DFT results

rocksalt lead selenide, (001) in-plane biaxial strain of -1.6% | HSE06 | theoretical electronic band gap 0.77 eV [experimental value: unstrained PbSe (cubic, Fm-3m): band gap 0.28 eV (direct)]
trigonal Hf2NbN3 [P-3m1] | optB88-vdW | theoretical electronic band gap 0.00 eV
rocksalt gallium nitride [Fm-3m] | WC | theoretical electronic band gap 0.28 eV [experimental value: GaN (phase not stated): band gap 3.4 eV (direct, approximate)]
monoclinic SnSiO4 [P21/c], at 7.5 GPa | LDA | theoretical electronic band gap 2.18 eV
tetragonal Zr2GeSiO8 [I-4], (110) in-plane biaxial strain of +1.5% | HSE06@PBE | theoretical electronic band gap 5.89 eV
BaSn3O4, free-standing 2D crystal, in the PbSn3O4 lattice | HSE06@PBE | theoretical electronic band gap 2.49 eV
trigonal SnSi2CGe2 [P3m1] | optB88-vdW | theoretical electronic band gap 0.00 eV
diamond cubic Si [Fd-3m] | revTPSS | theoretical electronic band gap 0.55 eV [experimental value: band gap 1.1 eV (diamond structure, 0 K)]
CoVS2Br2, free-standing 2D crystal, in-plane ε_xx = ε_yy = +0.75% | HSEsol | theoretical electronic band gap 0.00 eV
hexagonal Pt6Si2Ge [P-6], strained +3.6% in shear between [0001] and [11-20] | PBEsol | theoretical electronic band gap 0.00 eV
hexagonal boron phosphide [P63/mmc], ε = +1% along [1-100], all other strain components zero | vdW-DF-cx | theoretical electronic band gap 0.00 eV [experimental value: unstrained BP (F-43m): band gap 2.0 eV (300 K)]
orthorhombic Cd2MgZnTe4 [Fmm2] | PBE | theoretical electronic band gap 1.09 eV
monoclinic GaAlN2 [Cm], under biaxial strain of -3.6% in the (100) plane, other dimensions fixed | HSE06@PBE | theoretical electronic band gap 4.58 eV
monoclinic cadmium metastannate [C2/m], (010) in-plane biaxial strain of +2% | HSE06@PBE | theoretical electronic band gap 1.86 eV [experimental value: unstrained CdSnO3 (perovskite): band gap 3.0 eV]
AuScO2 [P63/mmc], +3% biaxial strain in the (0001) plane | HSE06 (remark: doubtful: the step to a band edge, which was taken from another method's bands, may not hold here) | theoretical electronic band gap 3.29 eV
trigonal Hf2Ta [P-3m1] | LDA | theoretical electronic band gap 0.00 eV
Hf2ZrCN2 [C2], Imm2 order | PBEsol | theoretical electronic band gap 0.00 eV
rhombohedral InBP2 [R3m], (10-10) in-plane biaxial strain of -1.5% | PBE | theoretical electronic band gap 0.00 eV
Cd2MgSe3 [P3m1] | r²SCAN+D3(BJ) | theoretical electronic band gap 1.56 eV
orthorhombic GeSi3 [Pmn21] | GFN1-xTB (tight binding) | theoretical electronic band gap 0.38 eV
tetragonal SnCO4 [I-4], (001) in-plane biaxial strain of +2.4% | PBE | theoretical electronic band gap 2.57 eV
GaAl2B3As6 [P3m1] | PBEsol (remark: doubtful: the gap is so narrow that the bands may be crossed or inverted) | theoretical electronic band gap 0.07 eV
monoclinic GaAl5PSb4As [Pm], (100) in-plane biaxial strain of +1.5% | PBE | theoretical electronic band gap 0.33 eV
α-quartz silica, at 20 GPa | GW (G₀W₀@PBE) | theoretical electronic band gap 9.54 eV [experimental value: SiO2 (α-quartz, P3121) at ambient pressure: band gap 8.9 eV]
orthorhombic Mg3Hf2O7 [Cmc21] | HSEsol | theoretical electronic band gap 6.14 eV
orthorhombic ZnCdSn2O4 [Amm2] | PBE | theoretical electronic band gap 0.00 eV
Si2CGe [R3m], +1.6% biaxial strain in the (0001) plane | SCAN | theoretical electronic band gap 0.00 eV
FeB-type titanium monosilicide [Pnma], +2.4% [001] uniaxial strain | LDA (VWN) | theoretical electronic band gap 0.00 eV [experimental value: unstrained TiSi (Pnma): band gap 0 eV (metallic, no gap)]
Ga2SeS [P3m1], -4.5% biaxial strain in the (0001) plane, other dimensions held | r²SCAN+rVV10 | theoretical electronic band gap 1.59 eV
orthorhombic LiCH3S3 [Pna21] | r²SCAN+D4 | theoretical electronic band gap 2.75 eV
tetragonal diplatinum silicide, at 5 GPa | r2SCAN | theoretical electronic band gap 0.00 eV
cubic double perovskite Sr2AlSbO6 | HSE06@PBE | theoretical electronic band gap 4.13 eV